crystal & space group & case & method & result & experiment \\
\hline
(010)-oriented SiGe surface & Cm & hydrogen-terminated film, 5.9 Å thick & PBEsol & calculated smallest valence-to-conduction band gap at the same k-point 1.331 eV & - \\
Hf2ZrS2Se4 & C2/m & - & HSE06+D3 & calculated smallest valence-to-conduction band gap at the same k-point 1.472 eV; harmonic mean of the directional hole effective masses 0.296 mₑ & - \\
(11-20)-oriented wurtzite MgS surface & - & film thickness 6.0 Å & TASK & calculated smallest valence-to-conduction band gap at the same k-point 5.653 eV & - \\
HgBr2 & P-3m1 & 2D sheet, 4 ML & LDA (VWN) & calculated smallest valence-to-conduction band gap at the same k-point 1.512 eV & bulk HgBr2 (Cmc21): band gap = 3.6 eV (diffuse reflectance) \\